With GGA-PBEsol, we obtain for a neutral O vacancy in LaScO3 in P-6m2 (45-atom cell) (remark: doubtful: the moment doesn't fit the electron count, so bands are partly filled on this k-mesh) a total spin moment ms of the cell of 1 μ_B and a maximum atom-resolved spin moment of 0.051 μ_B.

With OFR2, we obtain for Ti4C3O in Cmmm a N(E) within ~0.4 eV of EF of 0.324 states/eV per atom.

In the lab, Bi2CuO4 (P4/ncc) shows a work function of 5.79 eV (film, UPS secondary-electron cutoff). With HISS, we obtain for the (100) face of Bi₂CuO₄ in I4/mmm (5.9 Å slab) (remark: doubtful) a workfunction of 4.85 eV.

With OFR2, we obtain for Rb substituting for Ba (12-fold site) in Ba8Sr6Ir in R-3 (1 in 16) a N(E) within ~0.4 eV of EF of 1.307 states/eV per atom.

Calculations on Y8Bi3SbTe4 in R-3m with OFR2 yield a N(E) within ~0.4 eV of EF of 0.432 states/eV per atom.

With r²SCAN, we obtain for a neutral Mo-on-Ta antisite in TaW5Mo2 in I4/mmm (32-atom cell) a N(E) within ~0.4 eV of EF of 0.419 states/eV per atom.

With DFT-LDA, we obtain for an I_Se center (site 3 of 5) in ordered Hf₀.₆Ti₀.₄Se₂ in P3̄m1 (1 of 30 replaced) (remark: doubtful: it includes the strain energy of another functional's geometry) an energy of substitution of 0.01 eV.

Calculations on ordered AlTe₀.₂₅Se₀.₂₅S₀.₅ in Cm with rev-vdW-DF2 yield a formation energy of -0.74 eV per atom.